Within r2SCAN, Mn5Si3-type Y5Si3 (-1% axial strain in the [0001] direction) is found to have a density of electronic states g(E) within roughly 0.4 eV on either side of the Fermi level of 0.559 states/eV per atom, an energy relative to the unstrained structure of 0.864 meV atom⁻¹ and a σ_uniaxial (tensile > 0) of -1.163 GPa.
Within LDA, cubic CsSb2Se6 in Fd-3m is found to have a density of electronic states g(E) within roughly 0.4 eV on either side of the Fermi level of 0.566 states/eV per atom.
trigonal Al6N5P in P3m1 ((0001) biaxial strain, ε_∥ = +2%, ε_⊥ = 0) was studied in RPBE, where its density of electronic states g(E) within roughly 0.4 eV on either side of the Fermi level equals 0.050 states/eV per atom.
Within rev-vdW-DF2, trigonal Al4TiC4 in P-3m1 is found to have a density of electronic states g(E) within roughly 0.4 eV on either side of the Fermi level of 0.145 states/eV per atom.
Within PBEsol, orthorhombic Y4Al4Ge3Si in Amm2 is found to have a density of electronic states g(E) within roughly 0.4 eV on either side of the Fermi level of 0.304 states/eV per atom.
orthorhombic MnFe2Co2Ni7 in Pmmm was studied in WC, where its density of electronic states g(E) within roughly 0.4 eV on either side of the Fermi level equals 0.905 states/eV per atom, its spin polarization ratio near the Fermi energy equals -31.67 % and its maximum local spin moment equals 3.113 Bohr magnetons.
As2YB3N6 in P3m1 was studied in GFN1-xTB (tight binding) (remark: doubtful: it relaxed to a cell whose proportions differ from the given one's by over 8%), where its density of electronic states g(E) within roughly 0.4 eV on either side of the Fermi level equals 0.408 states/eV per atom.
cubic Mn2TiO4 (manganese orthotitanate) in Fd-3m (with the lattice vectors of Fe2TiO4) was studied in PBEsol, where its density of electronic states g(E) within roughly 0.4 eV on either side of the Fermi level equals 0.268 states/eV per atom and its spin polarization ratio near the Fermi energy equals 16.80 %.
paramelaconite (Cu4O3) (under biaxial strain of -3% in the (001) plane) was studied in WC, where its density of electronic states g(E) within roughly 0.4 eV on either side of the Fermi level equals 0.503 states/eV per atom and its maximum local spin moment equals 0.003 Bohr magnetons. When unstrained Cu4O3 (I41/amd) is measured, the ordered moment is 0.46 μB (single crystal, for Cu, single-crystal neutron diffraction).
Within PBEsol, hexagonal Hf5Ge3 in P63/mcm is found to have a density of electronic states g(E) within roughly 0.4 eV on either side of the Fermi level of 0.491 states/eV per atom.
Within WC, Cu2TeSe in P3m1 is found to have a density of electronic states g(E) within roughly 0.4 eV on either side of the Fermi level of 0.352 states/eV per atom.
orthorhombic TaNbW2S8 in Cmmm (+4.5% shear deformation between [001] and [100]) was studied in GFN1-xTB (tight binding), where its density of electronic states g(E) within roughly 0.4 eV on either side of the Fermi level equals 0.645 states/eV per atom, its energy relative to the unstrained structure equals 8.437 meV atom⁻¹ and its stress in shear equals 3.168 GPa.